First-principles data

Q: What does DFT-HSE06 give for Mg2CdHgTe4 (P3m1) (+2% biaxial strain in the (0001) plane)?
A: The calculated minimum direct band gap is 1.241 eV, the total energy per atom referenced to zero strain is 5.961 meV per atom and the average in-plane normal stress (+ tensile, − compressive) is 1.355 GPa.

Task: estimate the mTASK result for ordered Mg0.5Cd0.5Se (R3m, #160) (-2.4% axial strain in the [0001] direction).
Answer: calculated minimum direct band gap 3.187 eV

Task: estimate the DFT-PBEsol result for Ca2NI (P6_3/mmc, #194) (+3% equibiaxial strain in (10-10)).
Answer: calculated minimum direct band gap 2.137 eV

Q: What does HSE06+D3(BJ) give for BiSbSSe2 (P3m1, #156)?
A: The calculated minimum direct band gap is 0.437 eV and the directionally averaged hole effective mass (harmonic mean) is 0.188 m_e.

Task: estimate the DFT-HSE06 result for AlGa2P2As (P3m1, #156).
Answer: calculated minimum direct band gap 2.432 eV

Task: estimate the DFT (LDA) result for stibnite Sb2S3 (Pnma, #62) (+3% equibiaxial strain in (001)).
Answer: calculated minimum direct band gap 0.943 eV
Experimentally, unstrained Sb2S3 (Pnma) has a smallest direct gap of 1.72 eV (single crystal, optical absorption).

Q: What does LC-ωPBE give for AlBN2 (Pmc21)?
A: The calculated minimum direct band gap is 11.67 eV.

Task: estimate the DSH+SOC result for Sc3Se2SF3 (R32).
Answer: calculated minimum direct band gap 2.156 eV

Q: What does HISS give for α-ZnP2 (P43212) (+2% biaxial strain in the (001) plane)?
A: The calculated minimum direct band gap is 2.386 eV.
When unstrained ZnP2 (P43212) is measured, the smallest direct gap is 2.46 eV (at an unstated temperature).

Task: estimate the evGW0@r2SCAN result for Al4CaAs4Se (R3m, #160).
Answer: calculated minimum direct band gap 2.274 eV

Task: estimate the RS-DDH result for ZnTe (-1.2% axial strain in the [110] direction).
Answer: calculated minimum direct band gap 2.000 eV
In experiments on unstrained ZnTe (F-43m), the band gap is 2.26 eV.

Q: What does revM06 give for ordered AlP0.25As0.75 (P-4m2, #115)?
A: The calculated minimum direct band gap is 3.340 eV.

Q: What does DFT-HSE06 give for TiSSe (Pnma, #62)?
A: The calculated minimum direct band gap is 0.891 eV.

Q: What does B1WC give for BAl2P2As (I-4m2)?
A: The calculated minimum direct band gap is 1.731 eV.

Q: What does WC give for CsGeSbI6 (P312, #149)?
A: The calculated minimum direct band gap is 2.429 eV.

Task: estimate the HISS result for HfTiSnO6 (P312) (at 1.5 GPa).
Answer: calculated minimum direct band gap 4.977 eV